Simulation summary

With PBEsol, we obtain for MnS2 (#205) a V/N of 13.4 Å^3/atom.

Calculations on CdLi2Se4Si (#82) (+2.4% biaxial strain in the (001) plane) with PET-OMat-S (machine-learned potential) yield a V/N of 25.4 Å^3/atom.

Calculations on AlInSb2 (P-4m2) (+1.5% uniaxial strain along [001]) with LDA yield a V/N of 31.2 Å^3/atom.

With PBEsol, we obtain for CrMnO4 (Cmmm) (at 5 GPa) a V/N of 9.0 Å^3/atom. In experiments on CrMnO4 (Cmcm) at ambient pressure, the volume is 12.84 Å³/atom (298 K, diffraction).

With PBEsol, we obtain for ordered Sc0.75Al0.25N (#12) a V/N of 10.5 Å^3/atom.

With PBEsol, we obtain for ordered Mg0.25Cd0.5Zn0.25S (#156) a V/N of 22.8 Å^3/atom.

Calculations on GeO4Ti (#216) (at 4.5 GPa) with r2SCAN yield a V/N of 21.8 Å^3/atom.

Calculations on Cu2NiPt (#12) (-1.5% biaxial strain in the (010) plane) with PET-OMat-S (machine-learned potential) yield a V/N of 12.4 Å^3/atom.

With PBE+D3(BJ), we obtain for 1T-TaSe2 (P-3m1) a V/N of 21.0 Å^3/atom. Measurements on TaSe2 (P63/mmc) find a volume of 21.58 Å³/atom (diffraction).

Calculations on Ga6WZr (#12) (+1% biaxial strain in the (010) plane) with MACE-MPA-0 (machine-learned potential) yield a V/N of 16.3 Å^3/atom.

With PBEsol, we obtain for HfNiSi4Ti2 (#6) a V/N of 14.8 Å^3/atom.

With PBE+D3(BJ), we obtain for Al2O6PbTi (#164) a V/N of 11.4 Å^3/atom.

Calculations on β′-MoO3 (P21/c) (-1% biaxial strain in the (001) plane) with r2SCAN yield a V/N of 13.2 Å^3/atom. Experimentally, unstrained MoO3 (P21/c) has a volume of 13.34 Å³/atom (diffraction).

With PBEsol, we obtain for CuZr (Cm) (+0.8% uniaxial strain along [100]) a V/N of 16.9 Å^3/atom.

With PET-OMAD-S (machine-learned potential), we obtain for Sn2Ge3Se5 (C2/m) a V/N of 23.4 Å^3/atom.

With SevenNet-l3i5 (machine-learned potential), we obtain for ZrO2 (C2/m) a V/N of 15.4 Å^3/atom. Measurements on ZrO2 (P21/c) find a volume of 11.72 Å³/atom (diffraction).

Calculations on MgZrAgTl (F-43m) with PET-OMat-S (machine-learned potential) yield a V/N of 21.2 Å^3/atom.

Calculations on AlIn3N3Sb (#25) with BLYP yield a V/N of 20.0 Å^3/atom.

Calculations on cubic F6MnRb2 with PET-OMat-S+D3(BJ) (machine-learned potential) yield a V/N of 17.5 Å^3/atom. Experimentally, it has a volume of 16.64 Å³/atom (diffraction).

Calculations on ordered CuIn0.5Al0.5O2 (#164) (+2% biaxial strain in the (10-10) plane) with PBEsol yield a V/N of 12.0 Å^3/atom.

With PET-MAD-S 1.6 (machine-learned potential), we obtain for Ir5Sn7 (I4mm) a V/N of 20.0 Å^3/atom.

With CHGNet 0.3.0 (machine-learned potential), we obtain for ordered In0.25Ga0.75N (#8) (+1% biaxial strain in the (100) plane) a V/N of 12.8 Å^3/atom.

With r2SCAN, we obtain for Pt a V/N of 15.3 Å^3/atom. Experimentally, Pt (Fm-3m) has a volume of 15.09 Å³/atom (diffraction).

With MS2, we obtain for Al2Ga (#139) (at 2.5 GPa) a V/N of 16.1 Å^3/atom.